Simulation summary

| Formula | Symmetry | System | measured | Theory | Remark | Result |
|---|---|---|---|---|---|---|
| clinopyroxene magnesium metagermanate | - | substitutional Au impurity at the Mg site (site 2 of 2), 12.5% Au | undoped MgGeO3 (Pbca): optical gap 5.68 eV (polycrystal, 295 K, diffuse reflectance) | PBEsol | doubtful | calculated widest band gap in the vicinity of the Fermi level 0.663 eV |
| GdNi4As2 | P42/mnm | (100) surface, 10.8 Å film | - | PBEsol | - | magnetic moment 1.04 μ_B/atom |
| Ga5N2P3 | Imm2 | (100) surface, 3.6 Å film | - | HSE06 | - | calculated minimum direct band gap 3.361 eV |
| Nb3SBr7 | No. 156 | atomically thin sheet, 3 layers | - | r2SCAN+D3(BJ) | doubtful | ionization potential 6.15 eV |
| Au2CuZn4 | No. 166 | neutral Cu vacancy, 28-atom cell | - | LDA | doubtful | density of electronic states g(E) within roughly 0.4 eV on either side of the Fermi level 0.257 states/eV per atom |
| In7GaP7As | No. 6 | neutral In vacancy (site 5 of 7), 32-atom cell | - | MS-PBEl | doubtful: the moment doesn't fit the electron count, so bands are partly filled on this k-mesh | calculated widest band gap in the vicinity of the Fermi level 0.213 eV; calculated energy gap between occupied and unoccupied states 0.000 eV |
| Ca2CdSbBi | No. 36 | neutral antisite Sb on the Cd sublattice, 30-atom cell, from the pure elements | - | rev-vdW-DF2 | - | ΔEf 1.39 eV |
| LuLaO2(11-20) slab | No. 166 | 5.1 Å film | - | HSE06 | - | density of electronic states g(E) within roughly 0.2 eV on either side of the Fermi level 0.332 states/eV per atom |
| ordered PtIn0.75Ga0.25 | No. 69 | - | - | r2SCAN | - | volume 17.0 A^3/atom |
| Sr2Zn4GaSn3 | No. 115 | neutral B interstitial, 30-atom cell, from the pure elements | - | HSE06 | doubtful: it includes the strain energy of another functional's geometry | ΔEf 3.01 eV |
| BiSO3F(0 1 0) slab | No. 11 | 3.5 Å film | - | HSE06 | - | ionization potential 6.98 eV |
| PtSTe | No. 12 | neutral antisite S on the Te sublattice, 36-atom cell | - | HSE06 | - | density of electronic states g(E) within roughly 0.4 eV on either side of the Fermi level 0.154 states/eV per atom |
| In3Ga5Se4S4 | P1 | - | - | rMS-RPBEl | - | calculated widest band gap in the vicinity of the Fermi level 1.266 eV; calculated energy gap between occupied and unoccupied states 1.266 eV |
| PdCu2(0 0 1) slab | No. 139 | 8.9 Å film | - | TM | - | work function Φ 4.51 eV |
| LiCaCoH6 | - | (110) slab, about 9 Å thick, with Br for the outermost H | - | PBEsol+DMFT | - | calculated bandgap energy 0.00 eV |
| AuAlS2(1 0 1) slab | No. 84 | 4.2 Å film | - | mTASK | - | EA 2.95 eV |
| Ti3Pt4Si4 | C2/m | neutral Ti vacancy (14-fold site), 33-atom cell, from the pure elements | - | r2SCAN+SOC | doubtful: it includes the strain energy of another functional's geometry | ΔEf 1.59 eV |
| Co3PdNi | Cmcm | - | - | r2SCAN | - | unit-cell parameter a 2.546 Å; b 22.66 Å; c 4.043 Å; calculated density 9.735 g/cc; mean NN distance 2.464 Å; shortest nearest-neighbor distance 2.437 Å |
| CaLu2Po4 | No. 10 | neutral Lu vacancy (site 2 of 2), 28-atom cell, from the pure elements | - | AM05 | doubtful: it includes the strain energy of another functional's geometry | ΔEf 3.73 eV |
| CsNa2Bi | P-3m1 | - | - | r2SCAN | - | calculated minimum direct band gap 0.466 eV |
| D022 NbPd3 | No. 139 | - | a = 3.895, c = 7.913 Å (D022) | r2SCAN | - | unit-cell parameter a 3.901 Å; c 8.026 Å |
| MgRh2PtB | No. 123 | substitutional P impurity at the B site, 1 in 8 | - | HSE06 | - | ΔE_sub 0.22 eV |
| CsCdZn3As3 | No. 25 | neutral Zn interstitial, 32-atom cell | - | r2SCAN+rVV10 | - | calculated energy gap between occupied and unoccupied states 0.000 eV |
| Na2MnGeO4 | Pc | - | - | HSE06 | - | calculated widest band gap in the vicinity of the Fermi level 2.993 eV; calculated energy gap between occupied and unoccupied states 2.993 eV; maximum local spin moment 4.253 μB |